DFT results

crystal  symmetry  theory  remark  formation energy [eV per atom]  expt.
Li₃Ga₂ intermetallic  #166  MACE-MPA-0 (machine-learned potential)  -  -0.33  -
ordered Ta₀.₅Nb₀.₅Ru  #123  rev-vdW-DF2  -  -0.27  -
Ta₂Mo₂CN  #119  GGA-PBEsol  -  -0.51  -
RbS₃Cl  #160  GGA-PBEsol  -  -0.39  -
Mg8SiGe3  Pm-3m  DFT-LDA  -  -0.28  -
rutile osmium(IV) oxide  -  r²SCAN  doubtful: it includes the strain energy of another functional's geometry  -1.02  formation enthalpy -295.8 kJ/mol (298.15 K, solid-electrolyte emf with DSC heat capacity)
Pt₃Ni₂ intermetallic  #164  GGA-PBE  -  0.15  -
Hf2VCN2  P3m1  r2SCAN+rVV10  -  -1.48  -